Computed values

PBE predicts that tetragonal perovskite BaO3Ti (-4.5% uniaxial strain along [001]) has a cell parameter a of 4.037 Å, a lattice parameter c of 4.037 Å, a density ρ of 5.885 g/cm3, an average nearest-neighbor distance of 2.110 Å, a shortest O–neighbor distance in the first coordination shell of 1.848 Å and a longest center-to-vertex distance in the O coordination polyhedron of 2.022 Å. In the lab, unstrained BaO3Ti (ferroelectric tetragonal perovskite, P4mm) shows a = 3.992, c = 4.036 Å (300 K). In the lab, unstrained BaO3Ti (perovskite, P4mm) shows a density of 6.02 g/cm³. LDA predicts that AlI6Ti (space group #146) has a total magnetic moment per atom of 0.1 Bohr magnetons per atom. PBEsol predicts that MoNa2O4 (space group #227) (+1% uniaxial strain along [001]) has a lowest optical phonon frequency at Γ (imaginary shown as negative) of 109.2 cm-1, a one-third of the trace of the high-frequency dielectric tensor of 2.933, a mean long-wavelength refractive index of 1.713 and a birefringence n_∥ − n_⊥ relative to the optic axis of 0.005. In the lab, unstrained MoNa2O4 (Fd-3m) shows a refractive index of 1.714 (powder, at 589 nm, grain immersion). PET-MAD-S 1.6 (machine-learned potential) predicts that CoNi2Si6 (space group #164) (-0.75% biaxial strain in the (0001) plane) has an atomic volume of 13 Å³ per atom.